Calculated properties

CsCl-type LiAg (Pm-3m) by DFT-PBE -> atomic volume 16 A^3/atom [measured: volume = 15.90 Å³/atom (diffraction)]
MnZnSe2 (P3m1), -2.4% biaxial strain in the (11-20) plane by BLYP -> atomic volume 26 A^3/atom
Sn2GeSiO8 (Cmm2), -2.4% biaxial strain in the (010) plane by HSE06@PBE -> theoretical band gap E$_g$ 3.9 eV
YPtSb (F-43m), +1% biaxial strain in the (001) plane by r²SCAN+SOC -> energy difference ΔE with respect to the unstrained lattice 2.811 meV/atom, average in-plane stress (tensile positive) 1.870 GPa
hcp In by DFT-PBE (remark: doubtful: the k-mesh, or the interpolation on it, may be too coarse) -> electronic density of states near the Fermi level (within about 0.2 eV) 0.475 states/eV per atom, Fermi velocity averaged over the Fermi surface 12.81 10⁵ m/s
cubic NdRh₃C (Pm3̄m), +1.5% (001) biaxial strain by revPBE -> energy difference ΔE with respect to the unstrained lattice 5.341 meV/atom, average in-plane stress (tensile positive) 3.657 GPa
Cd$_6$S$_2$Se$_3$Te (P31m, trigonal) by DFT-PBEsol -> unit cell dimension a 7.432 Å, unit-cell edge length c 7.003 Å, volumetric mass density 5.468 g/cm3, avg. NN distance r$_{NN}$ 2.590 Å, shortest Se–neighbor distance in the first coordination shell 2.635 Å, maximum first-shell bond length around selenium 2.644 Å
Pb8SnSiGe2 (I4/mmm) by PET-OMat-S (machine-learned potential) -> lowest zone-center optical phonon frequency (negative if imaginary) 34.13 cm^-1
alpha-Al$_2$O$_3$ (R-3c, rhombohedral), -3.6% (0001) biaxial strain, out-of-plane dimension fixed by GLLB-SC -> theoretical direct band gap 10.36 eV [measured: unstrained Al2O3 (α (sapphire), R-3c): band gap = 8.8 eV]
L12 Mg3In (Pm-3m) by SevenNet-0 (machine-learned potential) -> G$_H$ 7.02 GPa, Hill-averaged Young's modulus 19.83 GPa, C$_{11}$ 50.76 GPa, C$_{12}$ 31.69 GPa, C$_{44}$ 5.70 GPa, Poisson's ratio from the Hill-averaged bulk and shear moduli 0.413
hexagonal BN, uniaxial ε_[1-100] = +1.6%, ε$_⊥$ = 0 by rev-vdW-DF2 -> lowest zone-center optical phonon frequency (negative if imaginary) 35.74 cm^-1
alpha-GeTe (R3m) by DFT-PBE -> compression modulus 33 GPa [measured: bulk modulus = 36.7 GPa (resonant ultrasound spectroscopy at room temperature)]
AgAuCu$_3$Al$_5$ (Cm, monoclinic), -3% equibiaxial strain in (100) by PET-OMat-S (machine-learned potential) -> atomic volume 15 A^3/atom
ordered AlSe$_{0.5}$S$_{0.5}$ (P-6m2, hexagonal) by DFT-HSE06 -> theoretical band gap E$_g$ 2.0 eV
SnMoTeO$_8$ (P3m1, trigonal) by PBE+D3(BJ) -> E$_f$ -1.4 eV atom⁻¹
beta-MoSi$_2$ (P6$_2$22, hexagonal) by PET-OMAD-S (machine-learned potential) (remark: without LO-TO splitting) -> top zone-centre optical mode 404 cm^-1 [measured: MoSi2 (I4/mmm): highest zone-centre phonon = 440 cm⁻¹ (Raman scattering)]
cubic KNbO$_3$ by DFT-PBE -> G$_H$ 114.2 GPa, Hill-averaged Young's modulus 281.3 GPa, C$_{11}$ 381.3 GPa, C$_{12}$ 72.12 GPa, C$_{44}$ 93.03 GPa [measured: C11 = 255 GPa (cubic, high-temperature cubic phase), C12 = 80 GPa (cubic perovskite), C44 = 90 GPa (cubic, high-temperature cubic phase)]
CuCrTiS4 (Imma), +1% biaxial strain in the (100) plane by DFT-PBEsol -> magnetic moment per atom 0.4 μ_B/atom
BaSrTiSnO$_6$ (P4mm, tetragonal) by DFT-PBE (remark: doubtful) -> conduction-band effective mass 0.67 m0
W$_2$Mo$_2$SeS$_7$ (Cm, monoclinic), +3% equibiaxial strain in (100) by PBE+D3(BJ) -> energy difference ΔE with respect to the unstrained lattice 25.68 meV/atom, average in-plane stress (tensile positive) 7.617 GPa
1T-HfSe$_2$ (P-3m1, trigonal), +3% equibiaxial strain in (0001) by r²SCAN+rVV10 -> lowest zone-center optical phonon frequency (negative if imaginary) 100.3 cm^-1
GaInNSb (P3m1, trigonal), at 1 GPa by rVV10 -> theoretical band gap E$_g$ 0.0 eV
Ga$_3$PAs$_2$ (P3m1, trigonal) by PET-OMAD-S (machine-learned potential) -> C$_{44}$ 33.76 GPa, Poisson's ratio from the Hill-averaged bulk and shear moduli 0.261, Vickers hardness (empirical model) 5.851 GPa, longitudinal sound velocity v$_l$ (polycrystalline) 4.923 km s⁻¹, S-wave velocity of the polycrystalline material 2.798 km s⁻¹, Debye temperature derived from elastic moduli 331.5 K
ScGe$_2$SbTe$_5$ (P3m1, trigonal), +1.5% equibiaxial strain in (0001) by DFT (LDA) -> hole effective mass m$_h$* harmonically averaged over directions 0.138 m0
TiRu (Pm-3m, cubic), using the HfRu cell parameters by DFT-PBEsol -> electronic density of states near the Fermi level (within about 0.2 eV) 0.263 states/eV per atom, Fermi velocity averaged over the Fermi surface 6.119 10⁵ m/s, G$_H$ 71.70 GPa, Hill-averaged Young's modulus 176.8 GPa, C$_{11}$ 262.3 GPa, C$_{12}$ 34.07 GPa
RuNiBa₃O₆ (C2/c) by PBE+U -> unit cell dimension a 9.394 Å, lattice constant b 10.16 Å, unit-cell edge length c 7.238 Å, angle between the a and c axes of the conventional cell 93.30 deg
Cd3HgS2Se2 (Pmm2), -1.5% biaxial strain in the (100) plane by PBE+D3(BJ) -> atomic volume 27 A^3/atom
Li$_2$TaNbO$_6$ (R3, rhombohedral), at 10 GPa by revPBE -> theoretical band gap E$_g$ 4.1 eV
Bi2S3, sheet by DFT-PBEsol -> ionisation energy 6.4 eV
RhCo (R-3m, rhombohedral), under uniaxial strain of +0.8% in the [0001] direction by DFT-PBEsol -> unit cell dimension a 2.600 Å, unit-cell edge length c 12.58 Å, volumetric mass density 10.95 g/cm3, avg. NN distance r$_{NN}$ 2.579 Å, shortest Co–neighbor distance in the first coordination shell 2.579 Å, maximum first-shell bond length around cobalt 2.600 Å
HfZrSe$_2$Te$_2$, freestanding sheet, in-plane ε$_{xx}$ = ε$_{yy}$ = +3.6% by PET-OMat-S (machine-learned potential) -> energy difference ΔE with respect to the unstrained lattice 21.61 meV/atom, mean normal membrane stress (tension positive) 2.120 N/m
LaEuP2O8 (I-4m2), +1% biaxial strain in the (110) plane by DFT-PBEsol -> strain perpendicular to the (110) plane -1.559 %